First-principles data

BaSr3Mn4O12 in P-6m2, #187
functional: r2SCAN+U
density: 5.64 g cm⁻³
energy above the lowest-energy combination of other phases: 15 meV per atom

NiPSe in Pbcn, #60
functional: r2SCAN+rVV10
magnetic moment: 0.00 Bohr magnetons per atom

WMoO4 in P-421m
functional: Boltzmann equation in r2SCAN+U
κC/(κP + κC) at room temperature (r2SCAN+U phonon BTE): 0.54 %
average phonon linewidth-to-frequency ratio at room temperature from the Boltzmann transport equation with r2SCAN+U: 0.71 %

Ti3BeB5 in Amm2, #38
functional: r2SCAN
V/N: 8.9 Å³ per atom

SrNiH3 in P63/mmc, #194
functional: r2SCAN
minimum principal-axis plasma energy ħω_p,min: 2.36 eV
second-highest principal plasma energy divided by the highest: 0.58
integrated solar absorptance A_sol of an optically flat surface: 60 %
visible light transmittance of a film 10 nm thick: 60 %
plasmonic quality factor −ε1/ε2 at 633 nm: 0.00
optical reflectance for 633 nm light: 21 %

MnSb2S4 in R-3m, #166
functional: r2SCAN+rVV10, with PBEsol+U's ε∞
ε(0): 65.5

Li3Mg2ZnAs3 in Imm2, #44, bands: hse06, direction: fastest, kelvin: 300, field: 100, length: 50
functional: ensemble Monte Carlo (on r2SCAN's valleys corrected by HSE06)
maximum electron drift velocity: 1.27 10⁷ cm/s
field strength at which the electron drift velocity rises to 90% of its maximum: 78 kV/cm
field Ep at the maximum of the electron velocity-field characteristic: 120 kV/cm
(v_peak − vd(2E_peak))/v_peak for electrons: 21 %
electron drift velocity at 100 kV/cm: 1.25 10⁷ cm/s
average electron energy at 100 kV/cm: 0.180 eV

Y2Pt2O7 in Pnma, #62
functional: HSE06
calculated energy gap: 3.03 eV

Tl2BiInS4 in R-3m
functional: HSE06
calculated energy gap: 0.96 eV

AlOs2O6 in P42/mnm, #136
functional: r2SCAN
density: 9.32 g cm⁻³
E_coh: 5.77 eV/atom
electronic density of states at the Fermi level N(EF): 0.308 per eV per atom

ScSiS3 in P-31m
functional: r2SCAN+rVV10
density: 2.63 g cm⁻³
energy above the lowest-energy combination of other phases: 46 meV per atom
E_coh: 5.05 eV/atom

KYSnS4 in P21, #4
functional: HSEsol
remark: without LO-TO splitting
highest optical phonon frequency at Γ: 404 cm-1

LaPrFeN2 (110) surface in Pnma, #62
functional: r2SCAN
surface energy: 1.19 J m⁻²

zincblende LiF, temperature: 300, grain: 20
functional: r2SCAN+rVV10
phonon thermal conductivity along the c axis at room temperature from r2SCAN Boltzmann transport calculations: 36.45 W/(m·K)
measured: LiF (Fm-3m): thermal conductivity 0.113 W/(cm K), or 11.3 W/(m K) (single crystal, at 273 or 293 K)

Bi3Se4 in R-3m, #166
functional: r2SCAN+rVV10
heat of formation: -0.34 eV/atom
measured: formation enthalpy -204.5 kJ/mol (powder, 298 K, EMF of concentration cells)

Li4Tl3Pb in I4/mmm, #139
functional: r2SCAN
V/N: 21.1 Å³ per atom

Ga2Te3 in Cc, #9
functional: r2SCAN+rVV10
maximum directional lattice thermal conductivity at room temperature from the Boltzmann transport equation with r2SCAN: 3.75 W/(m·K)

ZnSi2Se in R3m, #160, temperature: 300, grain: 20
functional: HSE06
lattice thermal conductivity along the most conductive direction at room temperature from the Boltzmann transport equation with HSE06: 24.56 W/(m·K)
isotopically pure mean κL at room temperature (HSE06, BTE): 23.86 W/(m·K)
τ_4ph⁻¹/τ_tot⁻¹ for heat-carrying phonons at room temperature (HSE06, Boltzmann equation): 11.1 %
MFP below which phonons contribute 50% of κ_lat at room temperature (HSE06, BTE): 86.8 nm
a-axis lattice thermal conductivity at room temperature (BTE, HSE06): 24.56 W/(m·K)
κph,b (300 K, HSE06 BTE): 24.56 W/(m·K)

LiAlO2 in I-42d, #122, temperature: 300, mass of: Al, mass: 10.8
functional: Boltzmann equation in r2SCAN, with Al's mass set to 10.8
wave-like tunneling fraction of the lattice thermal conductivity at room temperature from the Boltzmann transport equation in r2SCAN with the mass of one element altered: 1.00 %
four-phonon contribution to the total scattering rate of heat-carrying phonons at room temperature with one element's mass modified (BTE, r2SCAN): 6.0 %
mean free path above which phonons carry half of the heat at room temperature (Boltzmann transport equation, r²SCAN, altered mass for one element): 40.3 nm
lattice thermal conductivity along the a axis at room temperature from the Boltzmann transport equation in r2SCAN with the atomic mass of one element changed: 29.53 W/(m·K)
b-direction κph at room temperature from the Peierls–Boltzmann equation at the r²SCAN level, with one element assigned a different atomic mass: 29.53 W/(m·K)
κph ∥ c (300 K, phonon BTE, DFT-r2SCAN, modified mass for one element): 38.57 W/(m·K)

Mg3NiSi2O8 in R-3m
functional: r2SCAN+U
modulus of elasticity in shear: 124 GPa
tensile modulus: 309 GPa

NaAlO2 in P63/mmc
functional: TASK
calculated difference between the minimum direct gap and the fundamental gap with the TASK functional: 0.09 eV

Ba3BN3 in P212121, #19
functional: HSE06
calculated energy gap: 1.80 eV

MgAl10O16 in R3m, #160, temperature: 300, grain: 20
functional: HSE06
lattice thermal conductivity along the most conductive direction at room temperature from the Boltzmann transport equation with HSE06: 25.72 W/(m·K)
isotopically pure mean κL at room temperature (HSE06, BTE): 25.46 W/(m·K)
τ_4ph⁻¹/τ_tot⁻¹ for heat-carrying phonons at room temperature (HSE06, Boltzmann equation): 2.1 %
MFP below which phonons contribute 50% of κ_lat at room temperature (HSE06, BTE): 97.3 nm
a-axis lattice thermal conductivity at room temperature (BTE, HSE06): 25.72 W/(m·K)
κph,b (300 K, HSE06 BTE): 25.72 W/(m·K)

CsNa2As4 in P4/mmm
functional: r2SCAN, for the best-conducting or the mean polarisation
energy of the lowest-lying plasmon mode for the most conducting or the mean polarization: 4.73 eV

Mg2Be4CN2F2 in I4/mmm, #139
functional: r2SCAN
density: 2.77 g cm⁻³
energy above the lowest-energy combination of other phases: 234 meV per atom
E_coh: 4.86 eV/atom
electronic density of states at the Fermi level N(EF): 0.05 per eV per atom

MgBeBN (10-10) surface in P63/mmc, #194
functional: r2SCAN
surface energy: 1.82 J m⁻²

Mn3FeSi4 in R3, #146, double counting: fixed, bands: r2scan, kelvin: 600, wavelength: 5000
functional: r2SCAN+DMFT at 600 K with a fixed double counting
Eg from paramagnetic DMFT optics: 0.0 eV
R(5000 nm) from DMFT: 77 %
optical absorption coefficient α at λ = 5000 nm (DMFT): 19.1 per μm
conductivity spectral weight from 0 to 0.5 eV in DMFT, normalised to its band-theory value: 89 %
DMFT solar absorptance of a flat surface: 53 %
daylight transmittance of a 10 nm film of the metal from dynamical mean-field theory: 30 %

TiW3O8 in P3m1
functional: r2SCAN+U
modulus of elasticity in shear: 127 GPa
tensile modulus: 318 GPa

Tl2Si2O7 in C2/m, wavelength: 248, thickness: 2000, diameter: 80, bias: 5, gap: HSE06, bands: semilocal
functional: HSE06, with r2SCAN's spin-orbit correction
calculated energy gap of the photodiode's absorbing layer: 2.60 eV

Cs2Cd3Te4 in P2/c, #13
functional: r2SCAN+rVV10
lattice contribution to the thermal conductivity along a at room temperature (Boltzmann transport, r2SCAN functional): 0.47 W/(m·K)
b-axis κl at room temperature obtained by solving the BTE with the r²SCAN functional: 0.50 W/(m·K)
phonon thermal conductivity along the c axis at room temperature from r2SCAN Boltzmann transport calculations: 0.60 W/(m·K)
Λ at κ_cum/κL = 0.5 (r2SCAN phonon BTE, 300 K): 12.4 nm
r2SCAN-BTE orientationally averaged lattice thermal conductivity at room temperature in the isotopically pure limit: 0.51 W/(m·K)
Γ_4ph/Γ_total of heat-carrying phonons at room temperature (r2SCAN, BTE): 14.7 %

Zr3TeSe2 in P-62m, #189
functional: r2SCAN
heat of formation: -1.36 eV/atom

TaOBr3 in P42/m
functional: DD-RSH-CAM with spin-orbit coupling
calculated energy gap: 4.78 eV